formula; symmetry; case; theory; remark; result; expt.
Sn3Mg2Se2Te3; Immm; +1.5% biaxial strain in the (001) plane, other dimensions held; r2SCAN; -; "E(ε) − E(0) 4.395 meV per atom; average in-plane stress (tensile positive) 1.647 GPa"; -
Fe4Co5; I4/mmm, No. 139; -; r2SCAN; -; "D(E) averaged from about 0.2 eV below to about 0.2 eV above E_F 0.604 states/eV per atom; spin polarization P close to the Fermi level -53.38 %; G_H 111.0 GPa; Young's modulus (Voigt–Reuss–Hill average) 279.6 GPa; elastic stiffness constant C11 294.1 GPa; elastic stiffness constant C12 145.2 GPa"; -
Mn3Cu3Se8; R-3m, No. 166; magnetic ordering: UUD; HISS; -; magnetic moment per atom 0.10 Bohr magnetons per atom; -
BSe; Fmm2, No. 42; -; r²SCAN+rVV10; -; V/N 16.5 Å³/atom; -
ordered ScTe0.5Se0.5; P4/mmm, No. 123; -; LDA; -; θ_D from the mean sound velocity 310.0 K; -
CdAl2O4; P-42m, No. 111; -; HSE06; -; ΔE_f -2.48 eV atom⁻¹; CdAl2O4 (Fd-3m): formation enthalpy = -1917 kJ/mol, or -2.838 eV/atom (298 K, Kubaschewski's thermochemical tables)
PtNi4; Immm; -; MACE-MPA-0 (machine-learned potential); without LO-TO splitting; top zone-centre optical mode 236 cm⁻¹; -
Fe2Pd3Pt2Ni; Pmm2, No. 25; -; r²SCAN-L; doubtful: it includes the strain energy of another functional's geometry; ΔE_f -0.07 eV atom⁻¹; -
Mn4GaC2As; P-6m2, No. 187; at a pressure of 4.5 GPa; PBEsol; -; V/N 10.5 Å³/atom; -
C4H12Br4CuN2; C2/c, No. 15; at a pressure of 12 GPa; LDA; -; V/N 8.5 Å³/atom; -
CrSiS3; R-3, No. 148; -; rev-vdW-DF2; not the ground state; ΔE_f -0.71 eV atom⁻¹; -
Cd5Pb2Se7; R3m, No. 160; -; PBEsol; -; orientationally averaged effective hole mass (harmonic average) 1.164 m0; -